DFT results

According to PBE+D3(BJ), 3R-WS2 (R3m, no. 160) (+1.6% uniaxial strain along [11-20]) has a lowest optical phonon at the zone centre (negative if imaginary) of 293.1 cm⁻¹, a mean electronic relative permittivity of 11.90 and a long-wavelength refractive index (mean over directions) of 3.449. As measured, unstrained WS2 (3R, R3m) has an electronic permittivity of 19 (in the basal plane, 298 K, derived from reflectance at 0.83 um). As measured, unstrained WS2 (layered, uniaxial, P63/mmc) has a refractive index of 2.44 (at 1550 nm, along c, spectroscopic ellipsometry). At the RPBE level, alpha-NiS shows a lowest optical phonon at the zone centre (negative if imaginary) of 84.94 cm⁻¹. According to PBE, SiSeH2 (P4/mmm, no. 123) (on the lattice of SiTeH2) has a lowest optical phonon at the zone centre (negative if imaginary) of -278.9 cm⁻¹. At the PET-MAD-S 1.6+D3(BJ) (machine-learned potential) level, PbSi2C3 (Imm2, no. 44) (+0.8% uniaxial strain along [010]) shows a lowest optical phonon at the zone centre (negative if imaginary) of 154.7 cm⁻¹. According to MACE-MPA-0 (machine-learned potential), α-Ti (P63/mmc) (+0.5% biaxial strain in the (0001) plane) has a lowest optical phonon at the zone centre (negative if imaginary) of 109.9 cm⁻¹. According to PET-OMat-S (machine-learned potential), ordered Cd0.6Zn0.4S0.8Se0.2 (R3m, no. 160) has a lowest optical phonon at the zone centre (negative if imaginary) of 30.92 cm⁻¹. At the rVV10 level, ZrS3 (P2_1/m, no. 11) (+2% biaxial strain in the (001) plane) shows a lowest optical phonon at the zone centre (negative if imaginary) of 75.35 cm⁻¹. At the rev-vdW-DF2 level, L12 Pd3Sn shows a lowest optical phonon at the zone centre (negative if imaginary) of 107.4 cm⁻¹.